## aluminium chloride (AlCl3) (space group #167)
DFT (r2SCAN) results
theoretical band gap: 4.08 eV

## tin monosulfide (SnS) (space group #62), +1.2% uniaxial strain along [001]
DFT-PBEsol results
theoretical band gap: 0.55 eV
measured: unstrained SnS (orthorhombic, Pnma): band gap 1.08 eV (single crystal, 300 K, indirect, optical absorption)

## alpha-Ti (space group P63/mmc), -2.4% uniaxial strain along [1-100]
DFT (LDA) results
theoretical band gap: 0.00 eV
measured: unstrained Ti (P63/mmc): band gap 0 eV (a metal, no gap)

## C15 TaV2, -1.6% biaxial strain in the (111) plane
HISS results
theoretical band gap: 0.00 eV
measured: unstrained TaV2 (C-15, Fd-3m): band gap 0 eV (a metal, no gap)

## ScGaAl2O6 (space group #160)
evGW@r2SCAN results
theoretical band gap: 6.07 eV

## B5N4P (space group #82)
hybrid DFT (HSE06) results
theoretical band gap: 4.27 eV

## CGe2Si5 (space group #25)
DFT (LDA) results
theoretical band gap: 0.00 eV

## InGaB3As5 (space group Cm)
DFT (r2SCAN) results
theoretical band gap: 0.43 eV

## TiZrZn2 (space group Fm-3m), on the lattice of HfZrZn2
hybrid DFT (HSE06) results
theoretical band gap: 0.00 eV

## Al6P5As (space group #115), +0.8% uniaxial strain along [001]
rSCAN results
theoretical band gap: 1.73 eV

## Ca2Pd3 (space group Immm)
hybrid DFT (HSE06) results
theoretical band gap: 0.00 eV

## BaLaF5 (space group #15)
DD-r2SCANH+SOC results
theoretical band gap: 12.00 eV

## ZrSn2Te6 (space group #12)
optB86b-vdW results
theoretical band gap: 0.00 eV

## Mg2Cd2SSe3 (space group #156), -1% biaxial strain in the (11-20) plane
hybrid DFT (HSE06) results
theoretical band gap: 2.29 eV

## orthorhombic perovskite bismuth indate (space group #33), +2.4% biaxial strain in the (001) plane, other dimensions held
DFT-PBEsol results
theoretical band gap: 2.73 eV

## Co2ZnSn (space group #225), +2.4% biaxial strain in the (110) plane
hybrid DFT (HSE06) results
theoretical band gap: 0.00 eV

## moganite (silica), +1.5% biaxial strain in the (010) plane, other dimensions held
r2SCAN+D3(BJ)-ATM results
theoretical band gap: 6.56 eV
measured: unstrained SiO2 (phase not stated): band gap 9.0 eV (indirect)

## Co2NiGe2 (space group #160), +1.6% uniaxial strain along [11-20]
hybrid DFT (HSE06) results
theoretical band gap: 0.00 eV

## sulfur (S) (space group #67)
HSE06+D3 results
theoretical band gap: 1.85 eV
measured: S (Fddd): band gap 2.65 eV (direct)

## Be2HgZnTe4 (space group Pmm2)
DFT-PBEsol results
theoretical band gap: 0.92 eV

## ZrSiC2 (space group P3m1), at 10 GPa
hybrid DFT (HSE06) results
theoretical band gap: 1.33 eV

## Li2ScGaS4 (space group #82)
hybrid DFT (HSE06) results
theoretical band gap: 3.91 eV

## Ca2CdSeO6 (space group #148)
vdW-DF3-opt1 results
theoretical band gap: 1.56 eV

## Sn2SiGeSe6 (space group #4)
evGW0@PBEsol results
theoretical band gap: 1.70 eV